AlCo2Si [#225], +1.6% (110) biaxial strain
functional: HISS
atomic volume: 10.9 Å^3/atom

RuW2Ta3 [#123]
functional: vdW-DF-C09
atomic volume: 16.3 Å^3/atom

GaCu3Sr [#107]
functional: HSE12
atomic volume: 19.0 Å^3/atom

InCo3C [#221]
functional: AM05
atomic volume: 10.8 Å^3/atom

Bi2CsF7 [#65], at 7.5 gigapascals
functional: LDA
atomic volume: 17.0 Å^3/atom

Mo2WSTe2Se3 [#8]
functional: r²SCAN+rVV10
atomic volume: 22.1 Å^3/atom

Nb2Hf2CN2 [#44]
functional: r²SCAN+SOC
atomic volume: 12.8 Å^3/atom

zinc blende gallium arsenide
functional: SevenNet-0+D3(BJ) (machine-learned potential)
atomic volume: 22.9 Å^3/atom
experimental value: volume = 22.59 Å³/atom (diffraction)